First-principles data

Te₄Ti₃ (C2/m) was studied in PBEsol+DMFT, where its calculated band gap E_g equals 0.00 eV.

Al₄InN₅ (Imm2) was studied in DFT (PBEsol), where its average electron effective mass equals 0.28 m_0.

Within PET-MAD-S 1.6 (machine-learned potential), AgGe₂P₃ (Cc) is found to have an atomic volume of 21.1 Å³/atom.

F₆Rb₃Sb (R3) (-2% biaxial strain in the (0001) plane) was studied in PBEsol+D3(BJ) (remark: doubtful), where its directionally averaged hole effective mass (harmonic mean) equals 8.454 m_0.

Sb2Al5P4As3 (R3m) was studied in PET-MAD-S 1.6 (machine-learned potential), where its atomic volume equals 24.2 Å³/atom.

Within r2SCAN meta-GGA, BaSrPt2Sn6 (Amm2) is found to have an atomic volume of 26.7 Å³/atom.

Within r2SCAN meta-GGA, BaCdLa₂S₅ (I4/mcm) is found to have a density of 4.942 g/cc, an average distance from each atom to its closest neighbor of 2.710 Å, a lattice parameter a of 8.033 Å, a lattice constant c of 14.32 Å and an average of the 4 shortest interatomic distances from the Cd site of 2.464 Å.

CIN (P4/nmm) was studied in PET-MAD-S 1.6+D3(BJ) (machine-learned potential) (remark: without LO-TO splitting), where its maximum zone-center phonon frequency (no LO-TO splitting) equals 2147 cm⁻¹. Experiment gives CIN (R3m) a highest zone-centre phonon of 2172 cm⁻¹ (78 K, Raman).